Computed values

mBJ run on Ga2ZnGeN4 (I-42m, #121) finished: theoretical E_g = 2.86 eV; vs measured: Ga2ZnGeN4 (alloy, P63mc): band gap = 3.02 eV
optPBE-vdW run on Sn2SiC (P3m1, #156) (remark: doubtful) finished: DOS within ~0.2 eV of E_F = 0.442 states/eV per atom
r2SCAN run on Ca4N4SeS (C2, #5) finished: DOS within ~0.4 eV of E_F = 0.526 states/eV per atom, ω_max(Γ) of the simulation cell = 1579 cm^-1, ΔE_mix vs. C2/c Ca2N2S and C2/c Ca2N2Se = 2.923 meV/atom
PET-MAD-S 1.6 (machine-learned potential) run on Bi2CuSr2Li (P-6m2, #187) finished: formation enthalpy = -0.81 eV per atom
r2SCAN run on MgCd3Hg2Te6 (P3m1), +3.6% uniaxial strain along [1-100], other dimensions held finished: strain-induced change in total energy = 8.069 meV/atom, uniaxial stress σ (positive in tension) = 2.004 GPa
HSE06 run on Na3Rb2CsAs2 (R-3m, #166) (remark: without LO-TO splitting) finished: highest Γ-point phonon frequency = 272 cm^-1
r2SCAN run on CaCuGa2Ge (I4mm) finished: formation enthalpy = -0.43 eV per atom
HSE06 run on BiIn2PO8 (Immm, #71) finished: m_e* = 0.20 mₑ
r2SCAN run on NiFeHfSi2 (I-4m2, #119), uniaxial strain ε = -1.6% along [001] finished: average strain perpendicular to the loading direction = 0.474 %
PBEsol run on Ti4S7Te (R3m) (remark: without LO-TO splitting) finished: highest Γ-point phonon frequency = 372 cm^-1
PBEsol run on GaSrPO (P3m1, #156) finished: hole conductivity effective mass (directional harmonic mean) = 0.253 mₑ, Voigt–Reuss–Hill shear modulus = 39.72 GPa, Young's modulus (Voigt–Reuss–Hill average) = 101.0 GPa, C11 = 145.7 GPa, C12 = 48.69 GPa
r2SCAN run on Cu2RhTi (P4/nmm, #129) finished: theoretical E_g = 0.00 eV
HSE06 run on Ag2GeS3 (Cc) (remark: without LO-TO splitting) finished: highest Γ-point phonon frequency = 425 cm^-1
PBEsol run on Cs2PbF6 (P-3m1), at 6 GPa finished: static relative permittivity = 6.1
evGW0@r2SCAN run on RuLaBa2O6 (R-3, #148), ε_biax = +0.75% in the (0001) plane (remark: not the ground state) finished: theoretical E_g = 2.11 eV
LDA run on TiWNiAl (F-43m) finished: volume = 13.6 Å³ per atom
r2SCAN run on Ba3STe2 (I4/mmm) finished: volume = 40.5 Å³ per atom
HSE06 run on Al3V2 (C2/m, #12) (remark: without LO-TO splitting) finished: highest Γ-point phonon frequency = 380 cm^-1
r2SCAN run on TaTiZn (P4/nmm, #129) finished: DOS within ~0.2 eV of E_F = 0.685 states/eV per atom, orientationally averaged unscreened plasma frequency = 4.188 eV, free-carrier plasma energy in the ab plane = 4.837 eV, Drude plasma energy ħω_p along the c axis = 2.414 eV, orientation-averaged ρλ product = 12.02 10⁻¹⁶ Ω m², (ρλ)_ab = 9.232 10⁻¹⁶ Ω m²
PET-OMAD-S (machine-learned potential) run on Sc2InGa2N5 (C2/m) finished: formation enthalpy = -0.83 eV per atom
r2SCAN run on RbCuSe (I4/mmm) finished: formation enthalpy = -0.75 eV per atom
HSE06 run on InMoO4 (I4_1md, #109) finished: largest single-site spin moment (m_max) = 0.597 μ_B
HSE06 run on InAg2 (Pmmn, #59) (remark: doubtful: it includes the strain energy of another functional's geometry) finished: formation enthalpy = -0.03 eV per atom
r2SCAN run on Pb2CdMgAs4 (I-4, #82), lattice fixed to that of MgCdPb2P4 finished: lowest zone-center optical phonon frequency (negative if imaginary) = 22.72 cm^-1
PET-OMAD-S (machine-learned potential) run on ordered RbBr0.5I0.5 (R-3m, #166) finished: volume = 44.1 Å³ per atom
PBEsol run on ZnNiY2Si2 (Pmm2, #25) finished: theoretical E_g = 0.00 eV
r2SCAN+SOC run on PbSnZnBeP4 (I-4, #82) finished: theoretical lowest direct band-gap energy E_dir = 0.564 eV
PBEsol run on W3Si4 (I4/mmm, #139) finished: formation enthalpy = -0.39 eV per atom
r2SCAN+D3(BJ) run on ordered ZrS1.5Se0.5 (P-3m1, #164) finished: volume = 23.5 Å³ per atom
PBEsol run on Ni3Rh2 (I4/mmm, #139) finished: formation enthalpy = 0.07 eV per atom
HSE06 run on SnBi2CaO6 (R3, #146) finished: m_e* = 0.83 mₑ
r2SCAN run on bismuth oxyselenide (I4/mmm, #139), at p = 10 GPa finished: volume = 17.0 Å³ per atom; vs measured: Bi2O2Se (I4/mmm) at ambient pressure: volume = 18.49 Å³/atom (diffraction)